First-principles data

Task: estimate the rSCAN result for ordered AlP0.4As0.6 (space group Imm2, no. 44) (at the lattice parameters of Ga5P2As3) (remark: doubtful).
Answer: mean electron effective mass 0.32 electron masses

Task: estimate the LDA result for Ba2LaO6Sb (space group R-3, no. 148) ((0001) biaxial strain, ε = +1%).
Answer: energy relative to the unstrained cell 2.010 meV/atom and mean in-plane stress, positive in tension 2.239 GPa

Task: estimate the r2SCAN result for FeF3 (iron trifluoride) (space group Pm-3m, no. 221) ((001) biaxial strain, ε = -0.8%).
Answer: net magnetic moment 1.25 μB per atom

Q: What does PBEsol give for FeF2 (ferrous fluoride) (space group P42/mnm, no. 136) (remark: not the ground state)?
A: The volume is 11.7 Å³ per atom.
Measurements on it find a volume of 12.17 Å³/atom (diffraction).

Task: estimate the SCAN result for ZrNbS3Te (space group P3m1) (on the lattice of ZrReS3Te).
Answer: density of states within about 0.2 eV of the Fermi level 0.773 states/eV per atom

Q: What does GLLB-SC give for wurtzite cadmium sulphide (uniaxial strain ε = -2.4% along [11-20])?
A: The calculated smallest direct gap is 2.361 eV.
Experimentally, unstrained CdS (greenockite, P63mc) has a band gap of 2.4 eV.

Task: estimate the PBE result for AsEuGaRu2 (space group I4mm, no. 107) ((001) biaxial strain, ε = +0.75%) (remark: doubtful).
Answer: density of states within about 0.2 eV of the Fermi level 1.163 states/eV per atom and spin polarisation near the Fermi level 57.24 %

Q: What does PBE give for L10 FePt ((110) biaxial strain, ε = -4.5%) (remark: not the ground state)?
A: The density of states within about 0.4 eV of the Fermi level is 0.976 states/eV per atom and the largest spin moment on one atom is 2.921 μB.
In experiments on FePt (P4/mmm), the ordered moment is 2.8 μB (for Fe, by neutron diffraction, on a bulk sample).